compound	space group	system	method	remark	result	experiment
CdI2-type tin diselenide	-	-	rVV10	doubtful: it relaxed to a cell whose proportions differ from the given one's by over 8%	mean atomic volume 27.2 Å3/atom	volume 25.74 Å³/atom (diffraction)
Ta4ZrNb	P2/m	-	optB88-vdW	doubtful: it includes the strain energy of another functional's geometry	enthalpy of mixing ΔH_mix from the I4/mmm end members Ta₂Nb and Ta₂Zr 26.77 meV per atom	-
Ge3Sn	R3m	-	GGA-PBEsol	-	ΘD (elastic) 287.1 K	-
NaCl-type barium telluride	-	P = 2 GPa	r²SCAN	-	hole effective mass (harmonic mean over directions) 0.405 m_e	-
AgCu₄Y	F4̄3m	-	HISS	-	frequency of the lowest Γ-point optical mode (negative values denote imaginary frequencies) 104.6 cm^-1	-
Cd₃Ca₂Se₄Te	Cm	under uniaxial strain of +0.75% in the [100] direction	GGA-PBEsol	-	strain energy per atom 0.323 meV per atom; uniaxial tensile stress (negative in compression) 0.557 GPa	-
MgTi₄C₂P	P6̄m2	-	PET-OMat-S (machine-learned potential)	-	ΔHf -0.76 eV atom⁻¹	-
Mg₂SrH₆	P3̄1m	-	PET-MAD-S 1.6 (machine-learned potential)	-	mean atomic volume 13.0 Å3/atom	-
AlInLi₂Se₄	I4̄2m	-	GGA-PBEsol	-	ΔHf -0.94 eV atom⁻¹	-
Al₃Ni₅	Cmmm	(100) plane strained biaxially by +2%, remaining dimensions unchanged	PET-OMat-S (machine-learned potential)	-	strain energy per atom 10.11 meV per atom; mean biaxial stress (tension positive) 6.611 GPa	-
Ge₆SiC	R3m	under uniaxial strain of +0.5% in the [0001] direction	optB86b-vdW	-	electronic DOS in a window of about ±0.2 eV centered on the Fermi energy 0.073 states/eV per atom	-
SrLaAgSe3	Cmcm	-	GGA-PBEsol	-	hole effective mass (harmonic mean over directions) 0.492 m_e	-